| Crystal | Symmetry | Case | observed | Theory | Remark | Result |
|---|---|---|---|---|---|---|
| trigonal PbGe₂SeTe₂ | P3m1 | - | - | PBEsol | - | calculated VBM–CBM gap 0.47 eV |
| orthorhombic TiW₂NbSi₄ | Pmm2 | - | - | PBE | - | crystallographic density D_x 8.440 g/cm^3; avg. NN distance r_NN 2.583 Å; unit-cell edge length a 3.017 Å; lattice constant b 7.783 Å; c-axis lattice parameter 5.202 Å; mean Nb-site bond distance (CN = 12) 2.835 Å |
| rhombohedral CuBiO₂ | R3̄m | - | - | SevenNet-l3i5 (machine-learned potential) | - | E_form -0.59 eV/atom |
| rhombohedral ScBiAl₂O₆ | R3 | under uniaxial strain of +1.6% in the [11̄00] direction, other dimensions fixed | - | PBE | - | avg. NN distance r_NN 1.979 Å; shortest O–X distance (X in the first shell) 1.889 Å; longest O bond length in the first coordination shell 2.363 Å |
| trigonal VMoN₂ | P3̄m1 | - | - | LDA | - | electronic density of states near the Fermi level (within about 0.2 eV) 0.464 states/eV per atom; mean Fermi speed 4.963 10⁵ m/s |
| tetragonal CSi₃ | P4̄m2 | - | - | PBE | - | bulk modulus K 122 GPa |
| chalcopyrite silver indium sulfide | - | - | - | r2SCAN | - | harmonic average of the effective mass of holes over crystal directions 0.360 m_0 |
| hexagonal TaNbVN₃ | P6̄ | -4.5% isotropic strain within the (0001) plane | - | PBE | - | unit-cell edge length a 4.902 Å; c-axis lattice parameter 2.913 Å; crystallographic density D_x 10.05 g/cm^3; avg. NN distance r_NN 2.013 Å; shortest V–X distance (X in the first shell) 2.061 Å; longest V bond length in the first coordination shell 2.061 Å |
| wurtzite gallium arsenide | - | uniaxially strained by -1.6% along [11̄00] | unstrained GaAs (F-43m): volume 22.59 Å³/atom (diffraction) | SevenNet-0 (machine-learned potential) | - | volume per atom 23.6 Å³/atom |
| In4GaAlP6 | P3m1 | - | - | PBEsol | - | E_form -0.27 eV/atom |
| trigonal MgBeO₂ | P3m1 | - | - | SevenNet-0 (machine-learned potential) | - | E_form -2.54 eV/atom |
| tetragonal GeO (germanium monoxide) | P4/nmm | - | - | rVV10 | - | crystallographic density D_x 4.896 g/cm^3; avg. NN distance r_NN 2.105 Å; unit-cell edge length a 3.654 Å; c-axis lattice parameter 4.503 Å; mean Ge-site bond distance (CN = 4) 2.105 Å |
| trigonal AlBN₂ | P3m1 | +3% isotropic strain within the (0001) plane | - | PBEsol | - | harmonic average of the effective mass of holes over crystal directions 0.877 m_0; strain energy per atom 25.57 meV per atom; mean in-plane normal stress in the tension-positive convention 15.80 GPa |
| trigonal MgSnN₂ (magnesium tin nitride) | P3m1 | constrained to the MgGeN₂ lattice | - | PET-OMAD-S (machine-learned potential) | without LO-TO splitting | top zone-centre optical mode 763 cm-1 |
| monoclinic W₂Mo₂BP | P2₁ | - | - | PET-MAD-S 1.6 (machine-learned potential) | - | lowest q = 0 optical phonon frequency ν_opt (minus sign if imaginary) 97.64 cm-1 |
| wurtzite copper hydride | - | +2% isotropic strain within the (101̄0) plane | - | CHGNet 0.3.0 (machine-learned potential) | - | lowest q = 0 optical phonon frequency ν_opt (minus sign if imaginary) 73.53 cm-1 |
| tetragonal CsCeO₂ | P4/mmm | uniaxially strained by +2% along [001] | - | PBE | - | mean Fermi speed 0.963 10⁵ m/s; largest atomic spin magnetic moment 0.447 μ_B; strain energy per atom 0.567 meV per atom; uniaxial tensile stress (negative in compression) 0.539 GPa |
| InGa4YN6 | P3m1 | -1.5% biaxial strain in the (0001) plane | - | PBEsol | - | (0001) out-of-plane strain 0.897 % |
| tetragonal perovskite SRO | I4/mcm | - | SrRuO3 (orthorhombic distorted perovskite (GdFeO3 type), Pnma): saturation moment per atom 0.28 μB (high-field magnetization) | PBE | - | net magnetic moment μ 0.35 μ_B/atom |
| monoclinic Sn₂ZnO₃ | C2/m | - | - | r2SCAN | doubtful | conduction-band effective mass 0.54 m_0 |
| orthorhombic AlOCl (aluminum oxychloride) | Pmmn | uniaxially strained by +1% along [100] | - | PBE+D3(BJ) | - | longest O bond length in the first coordination shell 2.007 Å; mean lateral strain ε_lat -0.243 % |
| tetragonal ordered Ge₀.₅Si₂.₅N₄ | I4̄ | - | - | r2SCAN | doubtful | harmonic average of the effective mass of holes over crystal directions 1.405 m_0 |
| trigonal Sn₃SSe₅ | P3m1 | - | - | LDA | doubtful: it includes the strain energy of another functional's geometry | E_form -0.35 eV/atom |
| tetragonal TaTiRu₃Co₃ | P4mm | -1% isotropic strain within the (001) plane | - | SCAN | - | electronic density of states near the Fermi level (within about 0.2 eV) 1.095 states/eV per atom |